At the r²SCAN+U level, VTiSr$_{2}$O$_{6}$ (#139) shows a calculated band gap of 0.6 eV.
At the HSE level, UAgS$_{3}$ (#161) shows a calculated band gap of 1.2 eV.
According to r²SCAN, NiAs-type nickel(II) sulfide has a calculated band gap of 0.7 eV. Experiment gives it a band gap of 0.15 eV (hexagonal NiAs-type, low-temperature phase, single crystal, optical reflectivity).
According to HSE, ZnCdP$_{4}$ (#7) has a calculated band gap of 2.1 eV.